Calculated properties

[DFT (r2SCAN)] ordered Cd0.2Hg0.8Se0.4Te0.6(11-20) slab (R3m), slab thickness = 6.8 Å: calculated smallest direct gap = 1.056 eV
[r2SCAN+D3(BJ)] delta-gallium selenide (P6_3mc), sheet, 2 ML: calculated smallest direct gap = 2.081 eV; vs experiment: GaSe (P63mc): band gap 3.5 eV (film, 1 layer, 77 K, scanning tunnelling spectroscopy)
[MS1] Mg2ZnO3 (P4/nmm): calculated smallest direct gap = 3.703 eV
[HISS] AuInTe3Zr(0 1 0) slab (P2_1/m), slab thickness = 8.1 Å: calculated smallest direct gap = 1.281 eV